La2N2Se (C2/c) by r2SCAN → pressure derivative of the band gap -2.6 meV/GPa, theoretical volumetric deformation potential of the energy gap 0.22 eV, theoretical V(∂Eg^dir/∂V) -0.19 eV, bulk modulus 83.2 GPa
B1 RbI by HSE06 → theoretical smallest direct band-gap energy Eg,dir 4.93 eV, theoretical band gap with SOC 4.59 eV, theoretical spin-orbit-corrected direct band-gap energy 4.59 eV; vs measured: band gap = 6.1 eV (rocksalt), band gap = 6.2 eV (at an uncertain temperature)